First-principles data

[RPBE] In2AsSb (P-4m2): energy of formation = -0.20 eV per atom
[MACE-MPA-0 (machine-learned potential)] Hf4AuCu (C2/m): volume = 19.6 Å³ per atom
[TPSS] RuFe3Sn4 (R3): net moment = 0.58 μB per atom
[WC] SnGe (P63/mmc): transverse speed of sound in a polycrystal = 1.606 km/s, elastic Debye temperature = 185.2 K
[GGA-PBEsol] LaScAl2O6 (P-3m1): mean electron mass = 0.41 electron masses
[GGA-PBEsol] SnO (tin monoxide), two-dimensional structure, +3% uniaxial strain along a shortest lattice vector: mean electron mass = 0.98 electron masses
[DFT-LDA] CuGaSi (P4/nmm): energy of formation = 0.09 eV per atom
[GGA-PBEsol] CdNiCl4 (I-4): energy of formation = -0.74 eV per atom
[r2SCAN+rVV10] Al2PAs (P-4m2), +1% uniaxial strain along [110]: energy relative to the unstrained cell = 0.578 meV/atom, uniaxial stress, positive in tension = 0.886 GPa
[GGA-PBEsol] Sr2HfZrO6 (Pmm2), on the lattice of Sr2HfTiO6: mean electron mass = 0.59 electron masses
[DFT-LDA] Ta2NbC3 (P-3m1): density of states within about 0.2 eV of the Fermi level = 0.315 states/eV per atom
[PBE+D3] In3GaTe4 (P3m1), -2% biaxial strain in the (0001) plane: hole mass (harmonic mean over directions) = 0.133 m_e, energy relative to the unstrained cell = 5.287 meV/atom, mean in-plane stress, positive in tension = -1.264 GPa
[SevenNet-l3i5 (machine-learned potential)] Cr6PGe5 (R32) (remark: doubtful: it relaxed to a cell whose proportions differ from the given one's by over 8%): volume = 13.9 Å³ per atom
[MACE-MPA-0+D3(BJ) (machine-learned potential)] HgZnS2 (Cm), +3% uniaxial strain along [010], other dimensions held: energy relative to the unstrained cell = 5.449 meV/atom, uniaxial stress, positive in tension = 2.525 GPa
[SevenNet-l3i5 (machine-learned potential)] Li2NiAlO4 (C2/m), +1.5% biaxial strain in the (001) plane: volume = 8.6 Å³ per atom
[GGA-PBE] In6PtGe2O9 (Fm-3m): calculated smallest direct gap = 1.600 eV
[LAK] Sr2HgB2O6 (R-3m), -1% biaxial strain in the (0001) plane: mean electron mass = 0.40 electron masses
[PET-OMat-S (machine-learned potential)] GaAl6Sb7 (I-4m2), +1% biaxial strain in the (001) plane: energy relative to the unstrained cell = 1.421 meV/atom, mean in-plane stress, positive in tension = 0.745 GPa
[HSE] paraguanajuatite (bismuth selenide): calculated smallest direct gap = 0.560 eV [expt.: band gap 0.27 eV (tetradymite, 298 K)]
[r²SCAN] WTe2, sheet, -1.6% uniaxial strain in its plane, at right angles to a shortest lattice vector: ionization potential = 4.78 eV
[GLLB-SC] rock-salt strontium selenide, +2.4% uniaxial strain along [001] (remark: doubtful): mean electron mass = 0.42 electron masses
[rVV10] GeBiSbTe4 (R3m): volume = 32.7 Å³ per atom
[GGA-PBEsol] MgGeN2 (P3m1): shear modulus (Hill average) = 71.68 GPa, Young's modulus (Hill average) = 183.5 GPa, elastic constant C11 = 251.5 GPa, elastic constant C12 = 98.04 GPa, elastic constant C13 = 68.02 GPa
[PET-OMAD-S+D3(BJ) (machine-learned potential)] zinc-blende indium phosphide, +0.5% biaxial strain in the (001) plane (remark: without LO-TO splitting): top optical phonon = 306 cm⁻¹ [expt.: unstrained InP (zinc blende (B3), F-43m): highest zone-centre phonon 306.9 cm⁻¹ (confocal micro-Raman)]
[GGA-PBEsol] Cd8SSe7 (Pm), +6.75% shear strain between [100] and [001]: energy relative to the unstrained cell = 5.156 meV/atom, shear stress = 0.875 GPa
[HSE06@PBE] Zn2SeTe (P3m1), -3.6% uniaxial strain along [0001], other dimensions held: calculated smallest direct gap = 1.502 eV [expt.: unstrained ZnSe0.5Te0.5 (alloy, F-43m): band gap 2.12 eV]
[DFT-LDA] Zn2SSe (Cm): calculated smallest direct gap = 1.566 eV
[MACE-MPA-0 (machine-learned potential)] CeOCl (P4/nmm) (remark: without LO-TO splitting): top optical phonon = 367 cm⁻¹
[GGA-PBEsol] SnPbSeTe (P21/m), -2.4% biaxial strain in the (100) plane: volume = 28.8 Å³ per atom
[GGA-PBE] zeta phase FeZn13: shortest distance from Zn to its first shell of neighbours = 2.554 Å, longest distance from Zn to its first shell of neighbours = 3.209 Å
[PET-OMat-S (machine-learned potential)] TaNb3Co8 (R3m), +2% biaxial strain in the (0001) plane: volume = 13.0 Å³ per atom
[DFT-LDA] Y2ScAlN4 (R-3m): lowest optical phonon at the zone centre (negative if imaginary) = 106.9 cm⁻¹